Calculated properties

| Crystal | Space group | System | experiment | Functional | Remark | Result |
|---|---|---|---|---|---|---|
| C8CrTa4WZr2 | P-1, no. 2 | +1.5% biaxial strain in the (001) plane | - | r²SCAN | - | lattice constant a 5.577 Å; cell parameter along the b axis 6.431 Å; unit-cell parameter c 6.320 Å; crystal density 11.16 g/cm^3; mean NN distance 2.201 Å; shortest center-to-vertex distance in the Ta coordination polyhedron 2.158 Å |
| Al4Ge2La2Rh | I4/mmm, no. 139 | - | - | r²SCAN | - | lattice constant a 4.305 Å; unit-cell parameter c 20.29 Å; crystal density 5.598 g/cm^3; mean NN distance 2.720 Å |
| AuFe2Pd6 | Fmmm, no. 69 | no spin | - | PBEsol | - | lattice constant a 3.703 Å; cell parameter along the b axis 11.64 Å; unit-cell parameter c 11.65 Å; crystal density 12.53 g/cm^3; mean NN distance 2.527 Å |
| MgNbO6Sr2 | C2/m, no. 12 | - | - | r²SCAN | - | lattice constant a 9.794 Å; cell parameter along the b axis 5.650 Å; unit-cell parameter c 5.665 Å; crystal density 5.043 g/cm^3; mean NN distance 2.115 Å; angle β between the conventional lattice vectors a and c 125.3 deg |
| AuOSY | Cmme, no. 67 | -1% biaxial strain in the (001) plane | - | HSE06 | - | lattice constant a 5.519 Å; cell parameter along the b axis 5.549 Å; unit-cell parameter c 9.118 Å; crystal density 7.943 g/cm^3; mean NN distance 2.317 Å; shortest center-to-vertex distance in the Y coordination polyhedron 2.240 Å |
| rosiaite-type nickel(II) antimonate | P-31m, no. 162 | at 6 GPa | NiSb2O6 (P-31m) at ambient pressure: a = 5.076, c = 4.533 Å (powder XRD) | r²SCAN | - | lattice constant a 5.133 Å; unit-cell parameter c 4.317 Å; crystal density 6.712 g/cm^3; mean NN distance 1.993 Å; shortest center-to-vertex distance in the Ni coordination polyhedron 2.096 Å; maximum first-shell bond length around nickel 2.096 Å |
| Al3PtTi2 | P63/mmc, no. 194 | +2% biaxial strain in the (0001) plane | - | PBEsol | - | lattice constant a 5.245 Å; unit-cell parameter c 7.958 Å; crystal density 6.513 g/cm^3; mean NN distance 2.629 Å; shortest center-to-vertex distance in the Pt coordination polyhedron 2.526 Å; maximum first-shell bond length around platinum 2.526 Å |
| Co8Fe | I4/mmm, no. 139 | - | - | PBEsol | - | lattice constant a 7.382 Å; unit-cell parameter c 3.473 Å; crystal density 9.253 g/cm^3; mean NN distance 2.430 Å; shortest center-to-vertex distance in the Co coordination polyhedron 2.423 Å; maximum first-shell bond length around cobalt 2.494 Å |
| AsIn2P | P3m1, no. 156 | - | - | r²SCAN | - | lattice constant a 4.238 Å; unit-cell parameter c 6.965 Å; crystal density 5.143 g/cm^3; mean NN distance 2.583 Å; shortest interatomic distance involving In 2.566 Å |
| CO2-III | Cmce | at 4 GPa | CO2 (dry ice, Pa-3) at ambient pressure: density 1560 kg/m³, or 1.56 g/cm³ | HSE06+D3 | - | lattice constant a 5.045 Å; cell parameter along the b axis 4.546 Å; unit-cell parameter c 6.194 Å; crystal density 2.057 g/cm^3; mean NN distance 1.160 Å; shortest center-to-vertex distance in the O coordination polyhedron 1.160 Å |
| GaSeO | P1 | - | - | PBEsol | doubtful: the k-mesh, or the interpolation on it, may be too coarse | lattice constant a 3.132 Å; cell parameter along the b axis 5.279 Å; unit-cell parameter c 6.040 Å |
| AgCo4Ni3 | P-4m2, no. 115 | - | - | r²SCAN | - | lattice constant a 3.620 Å; unit-cell parameter c 7.010 Å; crystal density 9.392 g/cm^3; mean NN distance 2.456 Å |
| AgCa2Cl6Li | R3, no. 146 | +2% biaxial strain in the (0001) plane | - | HSE06 | - | lattice constant a 6.959 Å; unit-cell parameter c 18.26 Å; crystal density 2.652 g/cm^3; mean NN distance 2.623 Å; shortest center-to-vertex distance in the Cl coordination polyhedron 2.537 Å; maximum first-shell bond length around chlorine 3.104 Å |
| Ni2MnGa | I4/mmm | at 5 GPa | Ni2MnGa (L2_1, Fm-3m) at ambient pressure: density 8.14 g/cm³ (powder, X-ray density from cell with a = 5.823 A, X-ray diffraction); Ni2MnGa (non-modulated tetragonal martensite, I4/mmm) at ambient pressure: a = 3.852, c = 6.58 Å | PBEsol | - | lattice constant a 3.699 Å; unit-cell parameter c 6.616 Å; crystal density 8.882 g/cm^3; mean NN distance 2.481 Å; shortest center-to-vertex distance in the Mn coordination polyhedron 2.481 Å; maximum first-shell bond length around manganese 2.615 Å |
| AgI3 | R-3m, no. 166 | - | - | r²SCAN | - | lattice constant a 4.512 Å; unit-cell parameter c 27.05 Å; crystal density 5.103 g/cm^3; mean NN distance 2.966 Å; shortest center-to-vertex distance in the I coordination polyhedron 2.942 Å; maximum first-shell bond length around iodine 3.040 Å |
| Co2NiRh | Pmm2, no. 25 | - | - | PBEsol | - | lattice constant a 2.551 Å; cell parameter along the b axis 4.062 Å; unit-cell parameter c 4.385 Å; crystal density 10.21 g/cm^3; mean NN distance 2.478 Å; shortest center-to-vertex distance in the Co coordination polyhedron 2.458 Å |
| Ag3AsO3 | R3c | -0.75% biaxial strain in the (0001) plane | - | r²SCAN | - | lattice constant a 8.009 Å; unit-cell parameter c 10.65 Å; crystal density 7.518 g/cm^3; mean NN distance 1.979 Å; shortest center-to-vertex distance in the Ag coordination polyhedron 2.270 Å; maximum first-shell bond length around silver 2.517 Å |
| AsGa4N2P | P3m1, no. 156 | P3m1 order with 40% unlike pairs | - | r²SCAN | - | lattice constant a 3.551 Å; unit-cell parameter c 11.85 Å; crystal density 5.300 g/cm^3; mean NN distance 2.083 Å |
| In2S3Se3Zr2 | Pm, no. 6 | - | - | r²SCAN | - | lattice constant a 6.629 Å; cell parameter along the b axis 6.420 Å; unit-cell parameter c 6.670 Å; crystal density 5.017 g/cm^3; mean NN distance 2.667 Å; angle β between the conventional lattice vectors a and c 119.7 deg |
| Co7Mo3NbW2 | R3m, no. 160 | - | - | r²SCAN | - | lattice constant a 4.764 Å; unit-cell parameter c 25.77 Å; crystal density 11.41 g/cm^3; mean NN distance 2.485 Å |
| Ta5Mn | Cmmm | - | - | r²SCAN | - | lattice constant a 4.620 Å; cell parameter along the b axis 13.61 Å; unit-cell parameter c 3.213 Å; crystal density 15.78 g/cm^3; mean NN distance 2.726 Å; shortest center-to-vertex distance in the Ta coordination polyhedron 2.643 Å |
| FGeSr | R-3m, no. 166 | - | - | HSE06 | - | lattice constant a 4.087 Å; unit-cell parameter c 26.17 Å; crystal density 4.718 g/cm^3; mean NN distance 2.533 Å; shortest center-to-vertex distance in the Sr coordination polyhedron 2.517 Å; maximum first-shell bond length around strontium 2.521 Å |
| C26H12Br4GaS14 | P21/m | - | a = 7.073, b = 35.602, c = 7.661 Å (single crystal, 298.1 K, single-crystal X-ray diffraction, on the paper's own axes) | r2SCAN+D3(BJ) | - | lattice constant a 7.008 Å; cell parameter along the b axis 35.23 Å; unit-cell parameter c 7.615 Å; crystal density 2.138 g/cm^3; mean NN distance 1.424 Å; angle β between the conventional lattice vectors a and c 106.2 deg |
| AlNi2PtSc4 | R-3m, no. 166 | - | - | r²SCAN | - | lattice constant a 4.572 Å; unit-cell parameter c 22.81 Å; crystal density 6.263 g/cm^3; mean NN distance 2.739 Å; shortest center-to-vertex distance in the Sc coordination polyhedron 2.684 Å; maximum first-shell bond length around scandium 3.224 Å |
| CuV3O8 | C2/m | +1% biaxial strain in the (010) plane | - | r²SCAN | - | lattice constant a 8.316 Å; cell parameter along the b axis 5.513 Å; unit-cell parameter c 6.423 Å; crystal density 3.892 g/cm^3; mean NN distance 1.734 Å; shortest center-to-vertex distance in the Cu coordination polyhedron 1.889 Å |
| chalcopyrite copper aluminium disulphide | - | - | a = 5.32, c = 10.43 Å (chalcopyrite, 298 K), density 3.47 g/cm³ (chalcopyrite) | PBEsol | - | lattice constant a 5.269 Å; unit-cell parameter c 10.48 Å; crystal density 3.530 g/cm^3; mean NN distance 2.274 Å |
| Ta | Pm-3n | - | a = 5.295 Å (A15 (beta-W type), 293 K, powder X-ray diffraction); Ta (bcc, Im-3m): density 16.7 g/cm³ (293 K) | r²SCAN | - | lattice constant a 5.288 Å; crystal density 16.25 g/cm^3; mean NN distance 2.722 Å |
| AlPd7 | I4/mmm, no. 139 | - | - | r²SCAN | - | lattice constant a 3.888 Å; unit-cell parameter c 15.60 Å; crystal density 10.87 g/cm^3; mean NN distance 2.718 Å; shortest center-to-vertex distance in the Pd coordination polyhedron 2.707 Å; maximum first-shell bond length around palladium 2.811 Å |
| F2H18N2PdSn6 | C2/m, no. 12 | at 3 GPa | - | r2SCAN+rVV10 | - | lattice constant a 10.55 Å; cell parameter along the b axis 7.952 Å; unit-cell parameter c 9.938 Å; crystal density 4.308 g/cm^3; mean NN distance 1.590 Å; shortest center-to-vertex distance in the Sn coordination polyhedron 1.699 Å |
| C5Nb2Si2Zr | P3m1, no. 156 | P3m1 order with 40% unlike pairs | - | r²SCAN | - | lattice constant a 3.298 Å; unit-cell parameter c 13.88 Å; crystal density 4.994 g/cm^3; mean NN distance 1.981 Å |
| Pd2Si4TiZr | Pm, no. 6 | - | - | r²SCAN | - | lattice constant a 4.845 Å; cell parameter along the b axis 3.709 Å; unit-cell parameter c 6.972 Å; crystal density 6.153 g/cm^3; mean NN distance 2.473 Å; angle β between the conventional lattice vectors a and c 90.27 deg |
| Al2As5Ga2In3P2 | Cm, no. 8 | - | - | r²SCAN | - | lattice constant a 17.89 Å; cell parameter along the b axis 4.099 Å; unit-cell parameter c 10.04 Å; crystal density 4.744 g/cm^3; mean NN distance 2.452 Å; angle β between the conventional lattice vectors a and c 112.1 deg |